DFT results

Compound & Space group & Case & Method & Remark & Result & experiment \\
\hline
Ag2GaAl6 & C2/m & - & HSE06 & doubtful: it includes the strain energy of another functional's geometry & heat of formation 0.0 eV/atom & - \\
Hf₃Cu₂Al₇ & R-3m & - & PBEsol & - & bulk modulus 126 GPa & - \\
La₂RuSi & R3m & - & HSE06 & doubtful: the average over energy may be far from the value at the Fermi level itself, and can even change the other way & density of electronic states g(E) within roughly 0.4 eV on either side of the Fermi level 0.814 states/eV per atom & - \\
rutile GeO₂ & P4₂/mnm & substitutional H on the O site, site fraction 1/16 & r2SCAN & - & substitutional energy 5.5 eV & - \\
InSnSe₃ & P-1 & neutral Sn self-interstitial, 30-atom cell, μi = μi(pure element) & N12 & doubtful: it includes the strain energy of another functional's geometry & formation energy E_f -0.6 eV & - \\
Ti₆PtGe₂ & P-62m & (10-10) facet, 12.4 Å thick & r2SCAN & - & calculated band gap 0.0 eV & - \\
orthorhombic perovskite ZnGeO₃ & - & substitutional Cu on the Zn site, site fraction 1/8 & r2SCAN & - & substitutional energy 2.3 eV & - \\
InGa₃AlP₅ & P1 & neutral Al antisite on the Ga site (site 2 of 3), 40-atom cell, μi = μi(pure element) & LDA & doubtful: it includes the strain energy of another functional's geometry & formation energy E_f -0.4 eV & - \\
MnCo2Ga3 & P4/mmm & (110) surface, 3.9 Å film & HSEsol & doubtful: it includes the strain energy of another functional's geometry & surface energy γ 1.0 J m⁻² & - \\
In₇GaSe₄S₄ & P3m1 & - & r2SCAN+D3(BJ) & - & length of lattice vector a 3.908 Å; unit-cell parameter c 33.12 Å & - \\
1T-TiTe₂ & P-3m1 & substitutional Ge on the Ti site, 25% Ge substitution & r2SCAN-L & - & density of electronic states g(E) within roughly 0.4 eV on either side of the Fermi level 0.517 states/eV per atom & - \\
CuBSe₂ & Pna2₁ & - & HSE06 & - & length of lattice vector a 6.121 Å; length of lattice vector b 7.433 Å; unit-cell parameter c 5.986 Å; D_calc 5.665 g/cm3; nearest-neighbor distance averaged over all atoms 2.139 Å; shortest interatomic distance d_min 2.052 Å & - \\
Ag₈Ga₂Sb & C2/m & - & LDA & - & cell volume per atom 17 Å³ per atom & - \\
BiSbTe₃ & R3m & 2D slab, 2-layer stack & LDA (VWN) & - & calculated band gap 0.5 eV & - \\
InGa₅N₄As₂ & Cm & neutral N antisite on the As site (next to 3 Ga and 1 In), 36-atom cell, μi = μi(pure element) & PBEsol & - & formation energy E_f -0.8 eV & - \\
β-GaSe & P6₃/mmc & substitutional Pt on the Ga site, site fraction 1/16 & r2SCAN+D3(BJ) & doubtful: the moment doesn't fit the electron count, so bands are partly filled on this k-mesh & calculated widest gap in the density of states around EF 0.229 eV; calculated electronic gap between occupied and empty levels 0.000 eV & undoped GaSe (P63/mmc): band gap 2.0 eV \\
ZrGeO4 & I41/a & Zn substituting for Ge, 1 in 4 & r2SCAN & - & calculated widest gap in the density of states around EF 4.082 eV; calculated electronic gap between occupied and empty levels 0.000 eV & - \\
LaFeAl4 & Pmma & Cd substituting for Al (next to 6 Al, 2 Fe and 4 La), 1 in 16 & HSE06 & - & substitutional energy 0.9 eV & - \\
HfZrS₂Se₂ & C2/m & 2D slab, 1-layer slab & r2SCAN+rVV10 & - & hole eff. mass (directional harmonic avg.) 0.230 mₑ & - \\
Fe₂Pt₄Pd₃ & C2/m & (100) facet, 8.2 Å thick & r2SCAN & - & density of electronic states g(E) within roughly 0.2 eV on either side of the Fermi level 0.730 states/eV per atom; spin polarization near the Fermi level -21.16 %; maximum local spin moment 3.516 Bohr magnetons & - \\
Rb2NaCrCl6 & Fm-3m & Ti substituting for Cr, 1 in 4 & r2SCAN & doubtful: it includes the strain energy of another functional's geometry & substitutional energy -1.5 eV & - \\
TiMo3Se2Te6 & P3m1 & - & LDA & - & density of electronic states g(E) within roughly 0.4 eV on either side of the Fermi level 0.280 states/eV per atom & - \\
Nb₂TaMo₆ & C2/m & - & PBEsol & - & calculated band gap 0.0 eV & - \\
YNiCuZn & R3m & - & PET-OMat-S (machine-learned potential) & - & lowest optical phonon frequency at Γ (imaginary shown as negative) 93.39 cm⁻¹ & - \\
LTO La₂CuO₄ & - & substitutional Sc on the La site, site fraction 1/8 & r2SCAN & - & length of lattice vector a 5.342 Å; length of lattice vector b 13.10 Å; unit-cell parameter c 5.387 Å; volume change per atom -1.129 % & - \\
ScPt₃Ga₃ & R-3 & neutral Pt self-interstitial, 28-atom host supercell & HSE06 & - & density of electronic states g(E) within roughly 0.4 eV on either side of the Fermi level 0.277 states/eV per atom & - \\
Sc6Sn2Si & P-62m & (10-10) surface, 19.9 Å film & HSE06 & doubtful: it includes the strain energy of another functional's geometry & surface energy γ 1.4 J m⁻² & - \\
Pt4AgPdGe2 & Cm & - & PBEsol & - & cell volume per atom 15 Å³ per atom & - \\
Li2O & Fm-3m & Hg substituting for Li, 1 in 32 & r2SCAN+D4 & - & cell spin magnetic moment 1 Bohr magnetons; maximum local spin moment 0.146 Bohr magnetons & - \\
Y₂Cu₇Al & P-4m2 & substitutional Li on the Cu site (site 2 of 5), site fraction 1/28 & PBEsol & - & substitutional energy 0.1 eV & - \\
ordered GaTe₀.₅Se₀.₅ & P3m1 & 2D slab, 2-layer stack & PBE0@PBE & doubtful & E_vac − E_VBM 5.5 eV & - \\
TiNb2Ru3 & P-3m1 & (10-10) surface, 3.8 Å film & r2SCAN & - & surface energy γ 2.5 J m⁻² & - \\